{"formula": "TcP", "sg": "P-6m2", "xc": "DFT (PBEsol)", "volume per atom [Å³ per atom]": 13.8}
{"formula": "NbSBr", "sg": "R3m", "xc": "HSE06 hybrid DFT", "theoretical band-gap energy [eV]": 1.02}
{"formula": "Mg2ZnBN3", "sg": "P63/mmc", "xc": "r2SCAN+rVV10", "volumetric mass density [g cm⁻³]": 3.31, "cohesive energy [eV atom⁻¹]": 4.59}
{"formula": "Ag2AlBS4", "sg": "P222_1", "xc": "r2SCAN meta-GGA", "volume per atom [Å³ per atom]": 18.6}
{"formula": "LiAlSn2As4", "sg": "I-4", "case": "gap: G0W0, wavelength: 589, thickness: 100", "xc": "G0W0 from r2SCAN", "theoretical target G0W0 bandgap for the scissors-shifted spectrum [eV]": 1.50}
{"formula": "Tb2MgPd", "sg": "Fm-3m", "xc": "a learned potential, quasi-harmonic to first order, on a structure that the potential relaxed and DFT didn't", "orientationally averaged coefficient of linear thermal expansion α at room temperature from a machine-learned interatomic potential [10⁻⁶/K]": 22.7, "Grüneisen parameter γ at room temperature (MLIP)": 2.67, "MLIP-predicted isochoric thermal pressure coefficient at room temperature [MPa/K]": 4.55, "axial thermal expansivity along a at room temperature using a machine-learned force field [10⁻⁶/K]": 22.7, "coefficient of thermal expansion in the b direction at room temperature calculated with a machine learning interatomic potential [10⁻⁶/K]": 22.7, "coefficient of linear thermal expansion parallel to c at room temperature (machine learning force field) [10⁻⁶/K]": 22.7}
{"formula": "Hf3Te2", "sg": "I4/mmm", "xc": "r2SCAN+rVV10", "formation energy [eV atom⁻¹]": -0.71}
{"formula": "SrGaH5", "sg": "Pnma", "xc": "r2SCAN+rVV10", "formation energy [eV atom⁻¹]": -0.31}
{"formula": "Ta2BSe2", "sg": "R-3m", "xc": "r2SCAN+rVV10, from the Fermi surface", "average plasma frequency [eV]": 3.99}
{"formula": "CuPSe", "sg": "Cmc21", "xc": "r2SCAN meta-GGA", "remark": "without LO-TO splitting", "highest phonon wavenumber at q = 0 (without LO–TO splitting) [cm-1]": 453}
{"formula": "AgSc2O4H", "sg": "R-3m", "xc": "r2SCAN+rVV10", "net magnetic moment μ [μB per atom]": 0.00}
{"formula": "Cs2S", "sg": "Fm-3m", "xc": "r2SCAN+rVV10", "formation energy [eV atom⁻¹]": -1.26, "measured": "Cs2S (Pnma): formation enthalpy = -87 kcal/mol (298 K)"}
{"formula": "Sr2Ga2I", "sg": "P63/mmc", "xc": "DFT (PBEsol)", "intrinsic (phonon-limited) resistivity along the easy transport direction at room temperature [μΩ cm]": 69.42, "ratio of the largest to the smallest principal resistivity": 5.30, "electron-phonon resistivity at 77 K in the Ziman approximation [μΩ cm]": 19.77, "temperature coefficient of the phonon-limited resistivity at room temperature [% per K]": 0.34, "Drude relaxation time at room temperature [fs]": 12.3, "PBEsol plasma energy [eV]": 2.04}
{"formula": "PaRu2Ga", "sg": "P4/mmm", "xc": "r2SCAN meta-GGA", "volume per atom [Å³ per atom]": 16.5}
{"formula": "Li2C6I", "sg": "R3m", "xc": "r2SCAN+rVV10", "net magnetic moment μ [μB per atom]": 0.00}
{"formula": "BiGaSe3", "sg": "Cm", "xc": "HSE06 hybrid DFT", "theoretical smallest direct gap [eV]": 2.04, "theoretical band gap including spin-orbit coupling [eV]": 1.50}
{"formula": "CaY3Te4", "sg": "Pm-3m", "xc": "r2SCAN, for the best-conducting or the mean polarisation", "lowest plasmon energy ħω_p (highest-conductivity or averaged polarization) [eV]": 2.02}
{"formula": "LiBePdBr5", "sg": "P2_1/m", "xc": "r2SCAN+rVV10", "volume per atom [Å³ per atom]": 25.1}
{"formula": "KTaO2Cl2", "sg": "P4/mmm", "xc": "r2SCAN meta-GGA", "high-frequency dielectric constant ε_∞": 3.76, "lowest optic-mode frequency ω_opt,min [cm-1]": -115, "highest optical phonon frequency for q → 0 including the nonanalytic term [cm-1]": 782, "greatest of the three principal refractive indices": 1.99, "largest principal value of Z*(Ta) [e]": 9.89}
{"formula": "La8O8Te3Se", "sg": "P4/mmm", "xc": "r2SCAN meta-GGA", "net magnetic moment μ [μB per atom]": 0.00}
{"formula": "CsRaOs4P4", "sg": "P4/mmm", "xc": "r2SCAN meta-GGA", "volume per atom [Å³ per atom]": 21.9}
{"formula": "HoCuS2", "sg": "P3m1", "case": "temperature: 300, carriers: holes, doping: 19", "xc": "phonons at Γ and the response to a field (PBEsol)", "static permittivity entered in the AMSET transport calculation": 15.4, "effective polar optical phonon energy [meV]": 32}
{"formula": "inverse spinel Mg2SnO4", "sg": "Imma", "xc": "r2SCAN meta-GGA", "ε(0)": 8.1, "measured": "Mg2SnO4 (alloy, Fd-3m): static permittivity = 7.6 (microwave cavity)"}
{"formula": "LiPdH2", "sg": "I4_1/amd", "xc": "r2SCAN meta-GGA", "formation energy [eV atom⁻¹]": -0.39}